Computed values

[GGA-PBE] HfTi2NiSi4 [Pm, #6], -1% (010) biaxial strain: calculated band-gap energy = 0.00 eV
[HSE06@PBE] ordered In0.5Al0.5P [P-4m2, #115], +1.6% uniaxial deformation along [001]: calculated band-gap energy = 2.20 eV [experiment: In0.5Al0.5P (zincblende random alloy, F-43m): smallest direct gap 2.6 eV (film, low-temperature optical absorption)]
[HSE] HfSnS2Se2, sheet, -3% uniaxial strain in its plane, at right angles to a shortest lattice vector: calculated band-gap energy = 0.32 eV
[GGA-PBEsol] stannite-type copper cadmium tin selenide, +0.5% (001) biaxial strain: calculated band-gap energy = 0.00 eV [experiment: unstrained Cu2CdSnSe4 (tetragonal, I-42m): band gap 0.89 eV]
[LDA (VWN)] 1T-tin diselenide [P-3m1, #164]: calculated band-gap energy = 0.19 eV [experiment: band gap 1.0 eV (CdI2 type (C6), indirect)]
[HSE] Sr2PbSnO6 [Fm-3m, #225]: calculated band-gap energy = 1.31 eV
[r²SCAN] GeSi5 [P3m1, #156]: calculated band-gap energy = 0.75 eV
[mBJ] ordered ZnIn0.5Al1.5O4 [R-3m, #166]: calculated band-gap energy = 4.76 eV
[GGA-PBE] ordered PbZr0.5Ti0.5O3 [P4/mmm, #123], 2.5 GPa: calculated band-gap energy = 1.70 eV
[HSE06@PBE] MgZn3Te4 [Cm]: calculated band-gap energy = 1.97 eV [experiment: MgZn3Te4 (alloy, F-43m): band gap 2.4 eV (UV-vis-NIR transmittance)]
[HSE06@PBE] SnSb2Te4, sheet: calculated band-gap energy = 0.89 eV
[HSE06@PBE] BeZnSe2 [R3m, #160]: calculated band-gap energy = 3.34 eV
[HSE06@PBE] HfSn2O6 [P-3m1, #164]: calculated band-gap energy = 2.93 eV
[LDA (VWN)] Nb2CAs MAX phase [P63/mmc], -0.75% biaxial strain in the (0001) plane: calculated band-gap energy = 0.00 eV [experiment: unstrained Nb2CAs (MAX phase, P63/mmc): band gap 0 eV (a metal, no gap)]
[GGA-PBEsol] BaSrCu2O4 [Amm2], -0.8% uniaxial strain along [100]: calculated band-gap energy = 0.00 eV
[GGA-PBE] ordered ZnSe0.5Te0.5 [P3m1, #156]: calculated band-gap energy = 0.44 eV [experiment: ZnSe0.5Te0.5 (alloy, F-43m): band gap 2.12 eV]